DFT results

Within r2SCAN+rVV10, Ra₄AcSbPo₄ in I4/m is found to have a calculated electronic band gap of 1.2 eV.
Mn₃Co in Immm was studied in DFT (r2SCAN), where its calculated electronic band gap equals 0.0 eV.
Within DFT (PBE), RbGd₃Cu₂O₆ in R-3m is found to have a calculated electronic band gap of 2.4 eV.
Within DFT (r2SCAN), TlBiO₂Cl₂ in Pmmn is found to have a calculated electronic band gap of 1.1 eV.
half-Heusler MnRuSb was studied in DFT (r2SCAN), where its calculated electronic band gap equals 0.0 eV.
Within hybrid DFT (HSE06), Cs₂PdBrF₃ in Amm2 is found to have a calculated electronic band gap of 3.3 eV.
BaB2O3F2 in P21 was studied in DFT (r2SCAN), where its calculated electronic band gap equals 7.5 eV.
HAsOI₂ in P-1 was studied in hybrid DFT (HSE06), where its calculated electronic band gap equals 3.0 eV.
Within hybrid DFT (HSE06), LaThTe₂Cl₃ in Cmcm is found to have a calculated electronic band gap of 1.2 eV.
Within HSE06+D3, BeIF in C222₁ is found to have a calculated electronic band gap of 5.7 eV.
Within hybrid DFT (HSE06), NaSiON in Pca2₁ is found to have a calculated electronic band gap of 5.6 eV.
Within GW (G₀W₀@r2SCAN), AgHgSBr in Pmc21 (start: r²SCAN) is found to have a calculated electronic band gap of 2.9 eV.
NaMn₂AlO₆ in C2/m was studied in hybrid DFT (HSE06), where its calculated electronic band gap equals 3.5 eV.
Sr₃Mn₂ZnP₄ in P3m1 was studied in hybrid DFT (HSE06), where its calculated electronic band gap equals 0.0 eV.
Rb₂RaBr₄ in I-42d was studied in hybrid DFT (HSE06), where its calculated electronic band gap equals 5.4 eV.
Within hybrid DFT (HSE06), BaZrN₂ in P4/nmm is found to have a calculated electronic band gap of 2.1 eV. When BaZrN2 (P4/nmm) is measured, the band gap is 1.97 eV (polycrystal, optical absorption edge).